{"formula": "ZnBeTe2", "sg": "P-4m2", "xc": "HSE06 with spin-orbit coupling", "bandgap calculated using HSE06 with SOC [eV]": 2.15, "spin-orbit split-off energy ΔSO (HSE06) [eV]": 0.987, "valence-band-edge spin splitting calculated with HSE06 [meV]": 0.000, "linear spin-splitting coefficient at the valence band maximum (HSE06) [eV Å]": 0.03, "Rashba character of the spin texture around the valence band maximum in HSE06 [%]": 0.00, "CBM spin splitting (HSE06) [meV]": 0.000}
{"formula": "HgInAsSe", "sg": "R3m, no. 160", "xc": "HSE06 with spin-orbit coupling", "bandgap calculated using HSE06 with SOC [eV]": 0.08, "valence-band-edge spin splitting calculated with HSE06 [meV]": 4, "linear spin-splitting coefficient at the valence band maximum (HSE06) [eV Å]": 0.15, "Rashba character of the spin texture around the valence band maximum in HSE06 [%]": 0.00, "CBM spin splitting (HSE06) [meV]": 13, "HSE06 k-linear spin-splitting coefficient at the CBM [eV Å]": 1.98}
{"formula": "InP", "xc": "HSE06 with spin-orbit coupling", "bandgap calculated using HSE06 with SOC [eV]": 1.38, "spin-orbit split-off energy ΔSO (HSE06) [eV]": 0.119, "valence-band-edge spin splitting calculated with HSE06 [meV]": 0.000, "CBM spin splitting (HSE06) [meV]": 0.000, "HSE06 k-linear spin-splitting coefficient at the CBM [eV Å]": 0.00, "proportion of Rashba-type spin texture at the CB edge calculated with HSE06 [%]": 0.00, "observed": "band gap 1.34 eV (zincblende, 300 K, direct)"}
{"formula": "PbZrO3", "sg": "Pbam, no. 55", "xc": "HSE06 with spin-orbit coupling", "bandgap calculated using HSE06 with SOC [eV]": 3.57, "valence-band-edge spin splitting calculated with HSE06 [meV]": 0.000, "linear spin-splitting coefficient at the valence band maximum (HSE06) [eV Å]": 0.00, "Rashba character of the spin texture around the valence band maximum in HSE06 [%]": 0.00, "CBM spin splitting (HSE06) [meV]": 0.000, "HSE06 k-linear spin-splitting coefficient at the CBM [eV Å]": 0.00}
{"formula": "Al15Si8BiSe8", "sg": "C2", "xc": "HSE06 with spin-orbit coupling", "bandgap calculated using HSE06 with SOC [eV]": 1.33, "valence-band-edge spin splitting calculated with HSE06 [meV]": 93, "CBM spin splitting (HSE06) [meV]": 30, "valence-band-edge valley splitting calculated with HSE06 [meV]": 0.000, "difference between the minimum direct gap and the fundamental gap (HSE06+SOC) [eV]": 0.33}
{"formula": "CdGa4P4S", "sg": "R3m", "xc": "HSE06 with spin-orbit coupling", "bandgap calculated using HSE06 with SOC [eV]": 2.33, "valence-band-edge spin splitting calculated with HSE06 [meV]": 0.000, "linear spin-splitting coefficient at the valence band maximum (HSE06) [eV Å]": 0.01, "Rashba character of the spin texture around the valence band maximum in HSE06 [%]": 0.00, "CBM spin splitting (HSE06) [meV]": 0.000, "HSE06 k-linear spin-splitting coefficient at the CBM [eV Å]": 0.01}
{"formula": "ε-InSe", "sg": "P-6m2", "xc": "HSE06 with spin-orbit coupling", "bandgap calculated using HSE06 with SOC [eV]": 1.12, "valence-band-edge spin splitting calculated with HSE06 [meV]": 0.000, "linear spin-splitting coefficient at the valence band maximum (HSE06) [eV Å]": 0.00, "Rashba character of the spin texture around the valence band maximum in HSE06 [%]": 0.00, "CBM spin splitting (HSE06) [meV]": 0.000, "HSE06 k-linear spin-splitting coefficient at the CBM [eV Å]": 0.00, "observed": "band gap 1.31 eV (4 K, near-band-edge photoluminescence peak)"}
{"formula": "TeSe3O", "sg": "P1", "xc": "HSE06 with spin-orbit coupling", "bandgap calculated using HSE06 with SOC [eV]": 1.70, "valence-band-edge spin splitting calculated with HSE06 [meV]": 90, "linear spin-splitting coefficient at the valence band maximum (HSE06) [eV Å]": 0.44, "Rashba character of the spin texture around the valence band maximum in HSE06 [%]": 40, "single-axis spin fraction at the valence band edge in HSE06 [%]": 99, "overall single-axis fraction of the VBM spin texture (HSE06) [%]": 99}